First-principles data

Crystal & Symmetry & System & Method & Remark & Result & experimental value \\
\hline
Bi$_2$Sb$_2$STe$_5$ & Pm, no. 6 & two-dimensional structure, 2-layer-thick film & PBE+D3(BJ) & - & cleavage energy 0.41 J m-2 & - \\
LiAlS$_2$ & P3m1, no. 156 & neutral aluminum antisite on the sulfur site (Al$_{\mathrm{S}}$) (next to 3 Al and 1 Li), 36 atoms per supercell & B3LYP & - & theoretical largest spacing between adjacent energy levels near the Fermi level 1.063 eV; theoretical HOMO-LUMO gap 0.919 eV; net magnetic moment of the simulation cell (spin only) 1 Bohr magnetons; largest atomic spin magnetic moment 0.090 Bohr magnetons & - \\
In$_3$NPAs & P3m1, no. 156 & - & PBEsol & - & cell volume per atom 22.7 A^3/atom & - \\
RuNiGe$_2$ & Pmn2$_1$, no. 31 & - & PBEsol & doubtful & modulus of rigidity (Hill average) 93.81 GPa; Young's modulus (Voigt–Reuss–Hill average) 240.7 GPa; Voigt-Reuss-Hill Poisson ratio ν$_{VRH}$ 0.283; polycrystalline P-wave velocity 5.827 km/s; polycrystalline transverse sound velocity 3.206 km/s; θ$_D$ from elastic constants 442.8 K & - \\
rock-salt BaS & Fm-3m & (110) surface, 15.7 Å film & HSE06 & - & CBM depth below vacuum 1.82 eV & BaS (cubic, Fm-3m): electron affinity = 0.84 eV (800 K) \\
Sc$_2$InAl$_3$N$_6$ & P31m, no. 157 & - & PBEsol & - & lattice parameter along the a axis 5.685 angstrom; cell parameter along the c axis 5.354 angstrom; density 4.097 g/cm³; mean distance to the closest neighbouring atom 1.944 angstrom; smallest interatomic separation 1.878 angstrom & - \\
FeO & P4$_2$/mmc, no. 131 & - & PET-OMat-S (machine-learned potential) & not the ground state & cell volume per atom 12.8 A^3/atom & FeO (R-3m): volume = 10.04 Å³/atom (12 K, diffraction) \\
In$_2$O$_3$ & C2/m, no. 12 & (100) slab, thickness t = 17.4 Å & PBE & - & CBM depth below vacuum 5.49 eV & In2O3 (Ia-3): electron affinity = 4.3 eV \\
WGeSi & Cmcm, no. 63 & (100) slab, thickness t = 6.9 Å & PBEsol & - & mean distance to the closest neighbouring atom 2.541 angstrom; film thickness measured between the outermost atomic centers 4.998 angstrom; smallest interatomic separation 2.499 angstrom & - \\
Mo5As4 & I4/m & - & PBEsol & - & lattice parameter along the a axis 9.572 angstrom; cell parameter along the c axis 3.246 angstrom; density 8.704 g/cm³; mean distance to the closest neighbouring atom 2.512 angstrom; smallest interatomic separation 2.479 angstrom & a = 9.595, c = 3.284 Å (powder, X-ray diffraction) \\
SnS & Pnma, no. 62 & (010) slab, thickness t = 4.0 Å & PBEsol & - & mean distance to the closest neighbouring atom 2.553 angstrom; film thickness measured between the outermost atomic centers 1.939 angstrom; smallest interatomic separation 2.553 angstrom & - \\
theta-TaN & P$\bar{6}$m2, no. 187 & (11$\bar{2}$0) slab, thickness t = 7.3 Å & PBE & - & near-Fermi-level density of states (DOS, window half-width ≈ 0.2 eV) 0.524 states/eV per atom & - \\